DFT results

Compound & Space group & System & Method & Remark & Result & experiment \\
\hline
V₂Pd₃ & I4/mmm & - & r2SCAN & - & density of states within about 0.2 eV of the Fermi energy 0.970 states/eV per atom & - \\
wurtzite indium monoarsenide & - & +1.6% biaxial strain in the (10-10) plane & HSE06 & doubtful: the k-mesh, or the interpolation on it, may be too coarse & strain energy Es 6.011 meV atom⁻¹; average of the two in-plane principal stresses (tension taken as positive) 2.185 GPa & - \\
BaMg6Ag4 & P-6m2 & +6.75% shear strain between [11-20] and [0001] & PBEsol & - & calculated energy gap 0.00 eV & - \\
Nb3MoAl4 & P-1 & - & PBEsol & - & volume per atom 16.5 Å3/atom & - \\
CdZn₃O₄ & Cm & on the lattice of MgZn3O4 & HSE06@PBE & - & calculated min. direct gap 2.107 eV & CdZn3O4 (alloy, P63mc): band gap 2.46 eV (film, near-band-edge luminescence) \\
InAl₅P₂As₄ & P3m1 & - & HSE06 & - & calculated min. direct gap 2.018 eV; optical transition energy (median) 5.390 eV & - \\
Hf₂In₂C & R3̄m & -1.5% biaxial strain in the (0001) plane & HSE06 & - & calculated energy gap 0.00 eV & - \\
Ti2SiGe3 & C2 & - & PET-OMAD-S (machine-learned potential) & - & volume per atom 15.1 Å3/atom & - \\